DFT results

Compound & Space group & System & Theory & Remark & Result & lab value \\
\hline
Rh2O3(II)-type Fe2O3 & Pbcn, orthorhombic & - & DFT (PBEsol) & - & magnetization M 0.40 Bohr magnetons per atom & Fe2O3 (maghemite (γ)): saturation moment per atom = 0.486 μB (0 K) \\
MgZn5Se6 & P-62m, hexagonal & - & hybrid DFT (HSE06) & - & formation energy -0.79 eV/atom & - \\
PuRh3 & Pm-3m & +2.4% biaxial strain in the (111) plane & DFT (PBEsol) & - & D(E) averaged from about 0.2 eV below to about 0.2 eV above E_F 4.252 states/eV per atom; average electron speed at the Fermi level 0.965 10⁵ m/s; ΔE vs. the undeformed cell 15.54 meV/atom; mean in-plane normal stress in the tension-positive convention 6.499 GPa & - \\
Y2Ir2Co & Immm, orthorhombic & under an applied pressure of 10 GPa & PET-OMat-S (machine-learned potential) & - & mean atomic volume 18.2 Å3/atom & - \\
C15H10O2 & P-1 & at 1.5 GPa & r2SCAN0 & - & calculated direct gap E_g,dir 3.079 eV & - \\
InSbS2 & R3m, rhombohedral & - & r2SCAN+rVV10 & - & formation energy -0.35 eV/atom & - \\
InBAs2 & Cm, monoclinic & - & PET-OMAD-S (machine-learned potential) & - & mean atomic volume 20.4 Å3/atom & - \\
Ti2V2Si2C & Cm, monoclinic & under an applied pressure of 3 GPa & DFT (r2SCAN) & - & calculated E_gap 0.00 eV & - \\
Fe5Co2Pt2Ni & P4mm, tetragonal & - & SevenNet-l3i5 (machine-learned potential) & without LO-TO splitting & highest Γ-point phonon frequency 334 cm⁻¹ & - \\
RbYIn2Br6 & R3, rhombohedral & - & DFT (PBEsol) & - & reciprocal of the direction-averaged inverse hole effective mass 1.042 m_0 & - \\
Ta2Cu3 & I4/mmm & - & DFT (PBEsol) & - & mean atomic volume 13.9 Å3/atom & - \\
Pb3O4 & Pbam, orthorhombic & - & r2SCAN+rVV10 & - & mean atomic volume 16.5 Å3/atom & Pb3O4 (P42/mbc): volume = 18.20 Å³/atom (293 K, diffraction) \\
SnTe2 & Pa-3, cubic & +3% (111) biaxial strain & AM05 & - & ΔE vs. the undeformed cell 2.787 meV/atom; mean in-plane normal stress in the tension-positive convention 0.480 GPa & - \\
HgSnSeTe & P4/mmm, tetragonal & - & rVV10 & - & D(E) averaged from about 0.2 eV below to about 0.2 eV above E_F 0.421 states/eV per atom; average electron speed at the Fermi level 5.942 10⁵ m/s; structural energy difference relative to the Amm2 form -94.04 meV/atom & - \\
C6H6In2F2O4 & P-1, triclinic & under an applied pressure of 1 GPa & rVV10 & - & mean atomic volume 10.5 Å3/atom & - \\
Mg3Cu2O5 & Immm, orthorhombic & - & DFT (PBEsol) & - & D(E) averaged from about 0.2 eV below to about 0.2 eV above E_F 0.219 states/eV per atom & - \\
TaCo2B4 & Immm, orthorhombic & - & AM05 & - & mean atomic volume 8.3 Å3/atom & - \\
V3HfCN3 & P4/mmm, tetragonal & in the Ti3HfCN3 lattice & DFT (PBEsol) & - & D(E) averaged from about 0.2 eV below to about 0.2 eV above E_F 0.837 states/eV per atom; spin polarisation of the electronic states near the Fermi level 2.70 %; maximum atom-resolved spin moment 0.925 μ_B & - \\
ordered IrIn0.2Al0.8 & P4/mmm, tetragonal & - & DFT (r2SCAN) & - & K_0 233 GPa & - \\
Cs2InCl5 & P4/mmm & - & DFT (r2SCAN) & - & electron effective mass m* 0.66 m_0 & - \\
ordered Ba0.5Sr0.5Te & P4/mmm, tetragonal & - & vdW-DF-C09 & - & K_0 40 GPa & - \\
ordered Al0.5Ga0.5S & Cm, monoclinic & - & rVV10 & - & mean atomic volume 22.4 Å3/atom & - \\
PbIn2Te4 & I422 & - & WC & - & calculated direct gap E_g,dir 0.673 eV & - \\
TiPt5P & P4/mmm, tetragonal & - & MS2 & - & D(E) averaged from about 0.2 eV below to about 0.2 eV above E_F 0.567 states/eV per atom & - \\
ScPd6In2 & P-62m, hexagonal & - & PET-MAD-S 1.6 (machine-learned potential) & - & softest optical mode frequency at q = 0 (negative if unstable) 42.97 cm⁻¹ & - \\
Nb2AlC MAX phase & - & under uniaxial strain of +3.6% in the [11-20] direction, other dimensions fixed & PET-MAD-S 1.6 (machine-learned potential) & - & ΔE vs. the undeformed cell 16.63 meV/atom; uniaxial stress (tension positive) 9.756 GPa & - \\
monoclinic ZrO2 & - & [001] axis strained uniaxially by -4.5% & DFT (r2SCAN) & - & lattice constant a 5.146 Å; b-axis length 5.301 Å; c-axis length 5.093 Å; ρ 5.952 g/cm^3; mean nearest-neighbour distance 2.082 Å; shortest bond length from O to its first coordination sphere 2.052 Å & ZrO2 (P21/c): a = 5.147, b = 5.204, c = 5.313 Å (X-ray powder diffraction, on the paper's own axes); unstrained ZrO2 (monoclinic baddeleyite, P21/c): density = 5850 kg/m³ (298 K) \\
Ta5C3P2 & R-3m, rhombohedral & [0001] axis strained uniaxially by +3% & DFT (r2SCAN) & - & average lateral strain -0.994 % & - \\
V2MoS8 & Cmm2, orthorhombic & under an applied pressure of 0.5 GPa & r2SCAN+D3(BJ) & - & distance from sulfur to the furthest atom in its first coordination sphere 2.380 Å; dilatation ΔV/V -2.305 % & - \\
YCu2As2Te2O4 & I4/mmm, tetragonal & - & HSE06+D3(BJ) & doubtful: it includes the strain energy of another functional's geometry & formation energy -1.25 eV/atom & - \\
RhCu7 & Fm-3m, cubic & -1% (001) biaxial strain & DFT (PBEsol) & - & D(E) averaged from about 0.2 eV below to about 0.2 eV above E_F 0.453 states/eV per atom; ΔE vs. the undeformed cell 1.256 meV/atom; mean in-plane normal stress in the tension-positive convention -1.663 GPa & - \\
Pb2CdBeS4 & P3m1, trigonal & - & WC & - & reciprocal of the direction-averaged inverse hole effective mass 1.259 m_0 & - \\